{"compound": "Cd3Hg3Zn2Se8", "space_group": "Cmm2", "system": "+1.6% biaxial strain in the (001) plane", "method": "r²SCAN", "remark": "without LO-TO splitting", "highest zone-center phonon [cm⁻¹]": 203}
{"compound": "B2 CoTi", "space_group": "Pm-3m", "expt.": "bulk modulus 154 GPa", "method": "r²SCAN", "bulk modulus [GPa]": 161}
{"compound": "GeNiPtSi", "space_group": "Pm", "system": "under 7.5 GPa pressure", "method": "rVV10", "density of states within about 0.2 eV of the Fermi level [states/eV per atom]": 0.252}
{"compound": "dicesium trisulfide", "space_group": "Cmc2_1", "system": "(010)-plane biaxial strain: +2%", "method": "HSE06", "calculated smallest direct gap [eV]": 2.425}